Computed values

With PBE0@PBE, we obtain for InGa5P6 [No. 156] a theoretical lowest direct band-gap energy E_dir of 2.358 eV.
With DFT (PBEsol), we obtain for KNdTe2 [No. 166] a cell volume per atom of 36.3 Å^3/atom. In experiments on KNdTe2 (R-3m), the volume is 36.97 Å³/atom (diffraction).
Calculations on a sheet of GeNBr (on the lattice of SnNBr) with DFT (PBE) yield an electron affinity χ of 6.19 eV.
Calculations on Na5NiSO2 [No. 123] (under biaxial strain of +2% in the (100) plane, other dimensions fixed) with MACE-MPA-0 (machine-learned potential) yield an E_strain of 3.996 meV/atom and a mean in-plane stress σ∥ (positive = tensile) of 1.535 GPa.
With GFN1-xTB (tight binding), we obtain for InGa2P3 [No. 8] (under uniaxial strain of +0.75% in the [100] direction) an E_strain of 0.381 meV/atom and a uniaxial stress (tension positive) of 0.695 GPa.
Calculations on tetragonal ZnF2 with PBE+U yield a cell volume per atom of 11.6 Å^3/atom. Measurements on it find a volume of 11.56 Å³/atom (293 K, diffraction).
With r2SCAN meta-GGA, we obtain for ordered Ge0.875Sn0.125 [No. 156] a cell volume per atom of 24.3 Å^3/atom.
Calculations on B2S2Te [No. 109] (at 3 gigapascals) with DFT (PBE) yield a static relative permittivity of 9.4.